Calculated properties

* monoclinic Zr2SnS4Te2 in Cm: r²SCAN+rVV10 volume per atom 27 Å³ per atom
* hexagonal Ti4PbC2Se in P-6m2: DFT (r2SCAN) volume per atom 15 Å³ per atom
* SiSe2 in P-3m1: rev-vdW-DF2 volume per atom 22 Å³ per atom [experiment: SiSe2 (Ibam): volume = 28.25 Å³/atom (diffraction)]
* cubic NbCo4Pt intermetallic in F-43m: MACE-MPA-0 (machine-learned potential) volume per atom 13 Å³ per atom